Calculated properties

formula  space group  functional  formation energy per atom [eV atom⁻¹]  experiment
CdIn$_{4}$As$_{4}$Te  P$\bar{3}$m1  r2SCAN+rVV10  -0.3  -
praseodymium iron antimonide (Pr$_{3}$Fe$_{2}$Sb$_{6}$)  P2/c  r²SCAN  -0.8  -
Ni2CuAl  P4/mmm  r²SCAN  -0.4  Ni2CuAl (alloy, Pm-3m): formation enthalpy -0.4032 eV/atom (high-temperature direct reaction calorimetry)
Zr3O3N2  P-1  r²SCAN  -2.9  -
Ba$_{3}$Cu$_{2}$ScInO$_{5}$Te$_{2}$  Cmce  HSE06  -2.1  -
monoclinic double perovskite Sr$_{2}$SmNbO$_{6}$  -  r²SCAN  -3.3  -
BeGa$_{2}$GeN$_{4}$  Pmn2$_{1}$  r²SCAN  -0.7  -
rhenium germanide (ReGe$_{2}$)  Pnma  r²SCAN  0.2  ReGe2 (phase not stated): formation enthalpy -8.37 kJ/mol (vapor-tension measurements)